* (0001) Hf$_5$Hg$_4$N$_4$ surface (R$\bar{3}$m): DFT-r2SCAN (remark: on (0001), next to Hg) r2SCAN E$_{act}$ for surface dissociation of H$_2$ (gas-phase initial state) 1.85 eV, energy of dissociatively adsorbed H$_2$ with adjacent fragments, using the r²SCAN functional 1.43 eV, transition-state (TS) energy for H$_2$ splitting at the r2SCAN level 1.85 eV
* Al$_6$Ca$_2$O$_{11}$ (Pnnm): DD-r2SCANH DD-r²SCANH direct–fundamental gap difference E$_g$,dir − E$_g$ 0.00 eV
* BiTe (P-3m1): r2SCAN+rVV10 volume 34.9 Å3/atom; vs experiment: volume = 33.89 Å³/atom (diffraction)
* HfSb (Cmcm): DFT-r2SCAN ρ$_{calc}$ 10.87 g/cc, energy above the convex hull of competing phases -95 meV atom⁻¹, E$_{coh}$ per atom 5.08 eV/atom, N(E$_F$) 0.57 per eV per atom
* I$_2$Sb$_2$V (P$\bar{3}$m1): DFT-HSE06 theoretical direct gap E$_g$^dir 1.75 eV
* Hf3N4 (R-3m): DFT-r2SCAN ρ$_{calc}$ 11.70 g/cc, E$_{coh}$ per atom 7.26 eV/atom; vs experiment: Hf3N4 (cubic (c-Hf3N4), I-43d): density = 13.06 g/cm³
* Ba$_3$O$_8$ (Pmmm): DFT-r2SCAN net magnetic moment μ 0.00 μ_B/atom
* MoSi2-type Au2Al (I4/mmm), (110) surface, slab: large: DFT-r2SCAN meta-GGA (r2SCAN) adsorption energy for *F -1.23 eV
* Ta8Nb8InSe6S (P4mm), (001) surface, slab: large: RPBE (remark: relaxed again to a c axis 29% longer than its try's) E$_{ad}$ of H using RPBE 0.21 eV
* Ba$_8$FO$_{47}$Ta$_{15}$Tc (P1): DFT-HSE06 theoretical electronic band gap 3.68 eV
* Ba4Zr3TiO12 (P4/mmm): DFT-r2SCAN ρ$_{calc}$ 6.14 g/cc, energy above the convex hull of competing phases 12 meV atom⁻¹, E$_{coh}$ per atom 6.74 eV/atom
* B$_2$Hf$_2$In (P$\bar{6}$m2): DFT-r2SCAN volume 14.7 Å3/atom
* CdCo$_3$N (Pm$\bar{3}$m): DFT-r2SCAN enthalpy of formation 0.07 eV/atom
* NbS$_3$Ta (Cmc2$_1$): DFT-r2SCAN net magnetic moment μ 0.00 μ_B/atom
* ordered NiGa$_{0.25}$Al$_{0.75}$ (P4/mmm): DFT-r2SCAN volume 11.7 Å3/atom
* hafnium tetrafluoride (HfF$_4$) (R3m): r2SCAN+rVV10 enthalpy of formation -4.05 eV/atom; vs experiment: HfF4 (ZrF4 type, C2/c): formation enthalpy = -1930 kJ/mol
* nickel metavanadate (NiV$_2$O$_6$) (C2/m): r2SCAN+U+rVV10 rigidity modulus 54 GPa, E 138 GPa
* Al$_3$KO$_5$ (P2$_1$2$_1$2$_1$): DFT-r2SCAN hole self-trapping energy 0.82 eV, self-trapped hole level depth 2.20 eV
* GeLiY (Pnma): DFT-r2SCAN ρ$_{calc}$ 4.66 g/cc, energy above the convex hull of competing phases 9 meV atom⁻¹, E$_{coh}$ per atom 4.00 eV/atom, N(E$_F$) 0.12 per eV per atom
* Ni3CuGa6 (P3m1): DFT-r2SCAN net magnetic moment μ 0.00 μ_B/atom
* (001) Hf$_3$O$_{10}$Sr$_4$ surface (I4/mmm): DFT-r2SCAN IP 4.72 eV
* (01$\bar{1}$1) AuIn$_3$Ni surface (P3m1), slab: large: DFT-r2SCAN meta-GGA (r2SCAN) adsorption energy for *H -0.13 eV, r2SCAN E$_{ad}$(CO) -1.64 eV, r2SCAN adsorption energy of H relative to that of CO 1.51 eV
* KHf4Zr2N7 (R-3m): DFT-r2SCAN compression modulus 195 GPa
* Bi$_2$N$_7$P$_3$ (P$\bar{4}$2$_1$m): DFT-r2SCAN compression modulus 139 GPa